Compound & Symmetry & Case & Theory & Remark & E_f [eV atom⁻¹] & experiment \\
\hline
Sn2BiTaO6 & Pmm2 & - & revTPSS & doubtful: it includes the strain energy of another functional's geometry & -1.64 & - \\
GeWTe8 & P422 & - & revPBE & doubtful: it includes the strain energy of another functional's geometry & 0.14 & - \\
CaCl2 (calcium chloride) & Fm-3m & - & r2SCAN+rVV10 & - & -2.77 & CaCl2 (Pnnm): formation enthalpy -795.7 kJ/mol (298 K, experimental value from the JANAF tables) \\
Ta2RuNiSi2 & R-3m & - & DFT (PBE) & doubtful: it includes the strain energy of another functional's geometry & -0.09 & - \\
Ca2GaSn & Amm2 & - & DFT (r2SCAN) & doubtful: it includes the strain energy of another functional's geometry & -0.66 & - \\
SnBi2Se4 & - & free-standing 2D crystal & PET-OMat-S (machine-learned potential) & doubtful: it includes the strain energy of another functional's geometry & -0.37 & - \\
SrSiSb & R3 & - & PBE+SOC & doubtful: it includes the strain energy of another functional's geometry & -0.39 & - \\
Ga2SiO5 & Pnma & - & DFT (PBE) & - & -2.16 & - \\